At the SCAN+rVV10 level, C10H6As4Se4 (space group Fmmm) shows a calculated minimum direct energy gap of 0.410 eV.
According to r²SCAN, manganous oxide (space group R3̄m, No. 166) (-1.2% biaxial strain in the (0001) plane) has a calculated band gap E_g of 1.77 eV. Experimentally, unstrained MnO (Fm-3m) has a band gap of 3.9 eV.
According to TASK, Sn3In6Te11Se (space group Cm) has a calculated band gap E_g of 0.00 eV.
According to SevenNet-0 (machine-learned potential), Na2TcFCl5 (space group I4mm) (remark: doubtful: it relaxed to a cell whose proportions differ from the given one's by over 8%) has a cell volume per atom of 24.8 Å³ per atom.
At the GGA-PBEsol level, RhAsS (space group Pmn21) shows a cell volume per atom of 16.5 Å³ per atom.
At the vdW-DF2 level, ordered SnSe₁.₂₅S₀.₇₅ (space group Pm, No. 6) (remark: doubtful) shows a hole effective mass (harmonic mean over directions) of 1.129 mₑ.
According to r2SCAN+rVV10, CsCl-type InRh (+1% uniaxial strain along [111]) has a cell volume per atom of 16.5 Å³ per atom. Experiment gives unstrained InRh (Pm-3m) a volume of 16.32 Å³/atom (diffraction).
At the LDA level, oxygen difluoride (space group Pnma, No. 62) (remark: doubtful: it includes the strain energy of another functional's geometry) shows a ΔE_f of -0.15 eV/atom.
At the r²SCAN level, CdSeTe₄Zn₄ (space group Cm, No. 8) (+2.4% shear strain between [0001] and [1-100]) shows a calculated band gap E_g of 0.80 eV.
According to HSE12s+SOC, LuN₂OTa (space group P4mm, No. 99) (at 10 GPa) has a calculated minimum direct energy gap of 2.236 eV, a hole effective mass (harmonic mean over directions) of 0.436 mₑ, a G_H of 53.41 GPa, a modulus of elasticity (Hill average) of 146.9 GPa, an elastic tensor component C11 of 361.8 GPa and an elastic tensor component C12 of 154.4 GPa.
According to PBEsol+DMFT, Br₂ClV (space group Ama2, No. 40) has a largest screened d-shell local moment in the paramagnetic phase of 1.960 μB and a largest instantaneous d-shell magnetic moment of 2.287 μB.
According to r²SCAN, BiNi₆Ti (space group P4/mmm, No. 123) has a mass per unit volume of 10.10 g/cm3, a mean nearest-neighbor separation of 2.534 angstrom, a length of lattice vector a of 3.693 angstrom, a unit cell dimension c of 7.342 angstrom and a mean distance d_avg of the 12 nearest atoms from the Bi site of 2.672 angstrom.
According to SevenNet-0 (machine-learned potential), MnFe5Ni6 (space group Cmmm) has a ΔE_f of -0.01 eV/atom.
At the HISS level, trimanganese silicide (space group Pm3̄n, No. 223) (on the lattice of Mo3Si) shows a density of electronic states g(E) within roughly 0.2 eV on either side of the Fermi level of 0.314 states/eV per atom, an electron spin polarization in an energy window around E_F of -24.62 % and a highest spin magnetic moment among all atomic sites of 4.034 μB. Experiment gives unstrained Mn3Si (D0_3, Fm-3m) an ordered moment of 1.72 μB (for Mn, 4.2 K, C site).
According to GGA-PBEsol, B₄CoFe₇ (space group Amm2, No. 38) (at 12 GPa) has a cell volume per atom of 8.2 Å³ per atom.
According to PET-MAD-S 1.6 (machine-learned potential), SrPdBr6 (space group R-3m) has a lowest q = 0 optical phonon frequency ν_opt (minus sign if imaginary) of -28.87 cm^-1.
At the HSE level, digallium tetrachloride (space group Cm, No. 8) shows a calculated minimum direct energy gap of 4.795 eV and a hole effective mass (harmonic mean over directions) of 0.777 mₑ.
According to SevenNet-0 (machine-learned potential), ordered AlP₀.₅As₀.₅ (space group R3m, No. 160) has an energy difference ΔE with respect to the I4̄2d ordered configuration of 2.685 meV/atom.
At the r²SCAN level, Al₂Co₆Fe₃In (space group Immm, No. 71) (-2.25% uniaxial strain along [100]) shows a cell volume per atom of 11.8 Å³ per atom.
At the PET-OMat-S (machine-learned potential) level, CdIn₃Mg₄ (space group P4/mmm, No. 123) (remark: doubtful: it relaxed to a cell whose proportions differ from the given one's by over 8%) shows a cell volume per atom of 23.1 Å³ per atom.
At the PET-OMat-S (machine-learned potential) level, CaLaIrNi (space group Amm2) shows a lowest q = 0 optical phonon frequency ν_opt (minus sign if imaginary) of 80.13 cm^-1.
According to HSE06+D3(BJ), C₁₀H₁₆N₄O₄ (space group P2₁/c, No. 14) (at 1 GPa) (remark: without LO-TO splitting) has a highest Γ-point phonon frequency of 3277 cm^-1.
At the HSE level, BrCl₅K₂Te (space group I4mm, No. 107) (+2.4% uniaxial strain along [100], other dimensions held) (remark: doubtful: this method may have relaxed the cell to another structure than the given one) shows a calculated band gap E_g of 3.16 eV.
According to r2SCAN+rVV10, CuIn₂Ni₂ (space group P3m1, No. 156) has a cell volume per atom of 15.6 Å³ per atom.